First-principles data

We ran DFT-r2SCAN on Ga$_{6}$Sr$_{4}$O$_{12}$S (I$\bar{4}$3m) and found that its computed direct band gap is 3.048 eV.
We ran SevenNet-0 (machine-learned potential) on Al$_{4}$NiCo$_{2}$Ru (P4/mmm) and found that its min. optical phonon freq. at Γ (imag. as negative) is 104.9 cm^-1.
We ran PBEsol+DMFT on Mn4Fe5Si3 (Imm2) and found that its computed energy band gap is 0.00 eV.
When Cu$_{2}$SrSe$_{4}$ (I4$_{1}$/a) ((001) biaxial strain, ε$_{∥}$ = +3.6%, ε$_{⊥}$ = 0) is calculated with DFT-PBEsol, the strain energy E$_{s}$ is 15.32 meV atom⁻¹ and the ⟨σ$_{∥}$⟩ (tension positive) is 2.737 GPa.
We ran DFT-r2SCAN on CuScF$_{6}$ (R$\bar{3}$m) (remark: doubtful) and found that its harmonic mean of the directional hole effective masses is 1.415 m_0.
We ran MACE-MPA-0 (machine-learned potential) on NbYS$_{4}$ (C2/c) and found that its mean atomic volume is 22.0 Å³ per atom.
We ran DFT-r2SCAN on IrNi5 (P-62m) (at 16 GPa) (remark: doubtful) and found that its mean atomic volume is 10.6 Å³ per atom.
When ZnWN2 (P63/mmc) is calculated with DFT-r2SCAN, the incompressibility is 289 GPa.
When BiNiNb$_{2}$ (P2$_{1}$/m) ((010) plane strained biaxially by +0.5%) is calculated with DFT-HSE06, the mean atomic volume is 18.0 Å³ per atom.
We ran MACE-MPA-0 (machine-learned potential) on Al$_{5}$CuRu$_{4}$ (P4/mmm) and found that its elastic constant C$_{44}$ is 101.0 GPa, its Poisson's ratio (Voigt–Reuss–Hill average) is 0.245, its longitudinal wave velocity of the polycrystalline aggregate is 6.481 km/s, its transverse sound velocity v$_{t}$ of the polycrystalline aggregate is 3.765 km/s and its Debye characteristic temperature from elastic data is 521.8 K.
We ran M11 on SnCdAg$_{2}$Te$_{4}$ (I$\bar{4}$2m) (under uniaxial strain of +1% in the [001] direction) and found that its computed direct band gap is 4.507 eV and its median optical transition energy E$_{med}$ is 8.506 eV.
When Cu$_{4}$MnS$_{5}$ (I$\bar{4}$) ((001) plane strained biaxially by +2%) is calculated with DFT-r2SCAN, the density of electronic states g(E) within roughly 0.2 eV on either side of the Fermi level is 0.525 states/eV per atom, the spin polarization near the Fermi level is 32.40 % and the max. atomic spin moment m$_{s}$ is 2.591 μ_B.
When FeLu$_{3}$O$_{6}$ (Cmc2$_{1}$) is calculated with TASK, the net magnetic moment μ is 0.50 μB/atom.
When SnFeBe$_{4}$ (F$\bar{4}$3m) is calculated with AM05, the min. optical phonon freq. at Γ (imag. as negative) is 200.1 cm^-1.
We ran HSE06+BSE on Li6PO5I (F-43m) and found that its E$_{b}$ (lowest direct exciton) is 0.755 eV, its lowest dipole-allowed exciton energy is 6.195 eV, its strong optical absorption onset E$_{onset}$ at 10 μm⁻¹ is 5.975 eV, its power reflection coefficient at 589 nm is 9.130 % and its refractive index n (λ = 589 nm) is 1.866.
When MoWS$_{2}$Se$_{2}$ (R3m) is calculated with r2SCAN+D3(BJ), the D$_{calc}$ is 7.278 g/cm^3, the avg. NN distance r$_{NN}$ is 2.447 Å, the lattice parameter along the a axis is 3.236 Å, the lattice constant c is 37.88 Å and the average W-site bond length (6 nearest neighbors) is 2.469 Å.
We ran rev-vdW-DF2 on Al$_{3}$Ga$_{5}$TeSe$_{7}$ (P3m1) (under an applied pressure of 3 GPa) (remark: doubtful: the gap is so narrow that the bands may be inverted) and found that its electron band mass is 0.38 m_0.
We ran PET-OMat-S (machine-learned potential) on Sn2Pb2HgTe5 (Cm) (remark: without LO-TO splitting) and found that its maximum zone-center phonon frequency (no LO-TO splitting) is 108 cm^-1.
When PtNa$_{2}$C$_{6}$N$_{6}$ (P$\bar{3}$1m) ((0001) plane strained biaxially by +1.5%) is calculated with DFT-PBEsol (remark: doubtful), the harmonic mean of the directional hole effective masses is 4.074 m_0.
We ran DFT-r2SCAN on Ti$_{5}$B$_{6}$ (Cmmm) and found that its density of electronic states g(E) within roughly 0.4 eV on either side of the Fermi level is 0.429 states/eV per atom.
Experiment gives MoSrO4 (I41/a) a Poisson's ratio of 0.3, a longitudinal speed of sound of 5.106 km/s (298 K, Hill average from single-crystal elastic constants, ultrasonic pulse), a transverse speed of sound of 2.712 km/s (Hill average from single-crystal elastic constants, ultrasonic pulse) and a Debye temperature of 373 K (calorimetric, relaxation calorimetry). We ran DFT-r2SCAN on MoSrO$_{4}$ (I4$_{1}$/amd) and found that its elastic constant C$_{33}$ is 152.1 GPa, its elastic constant C$_{44}$ is 22.72 GPa, its Poisson's ratio (Voigt–Reuss–Hill average) is 0.346, its longitudinal wave velocity of the polycrystalline aggregate is 4.925 km/s, its transverse sound velocity v$_{t}$ of the polycrystalline aggregate is 2.388 km/s and its Debye characteristic temperature from elastic data is 311.8 K.
We ran DFT-r2SCAN on Pt$_{3}$RhLa$_{2}$Si$_{4}$ (P$\bar{4}$m2) and found that its formation energy from the elements is -1.20 eV per atom.
We ran DFT-PBEsol on Pt$_{2}$NdSiGe (I4mm) ([001], [100] shear strain component = +3.6%) and found that its net magnetic moment μ is 0.69 μB/atom.
We ran DFT-PBEsol on CaMnO3 (Pm-3m) (remark: not the ground state) and found that its mean atomic volume is 10.3 Å³ per atom.